Computed values

According to r²SCAN, hexagonal ZnS has an atomic volume of 19.6 Å³ per atom. In experiments on ZnS (P63mc), the volume is 19.81 Å³/atom (diffraction).
According to DD-RSH-CAM, Asᵢ in hexagonal BN (remark: further charges may be stable) has an acceptor ionization energy (0/-) of 3.85 eV, a (0/-) thermodynamic transition level below the conduction band edge of 2.88 eV, a (-/3-) thermodynamic transition level above the valence band edge of 5.36 eV and a (-/3-) thermodynamic transition level below the conduction band edge of 1.38 eV.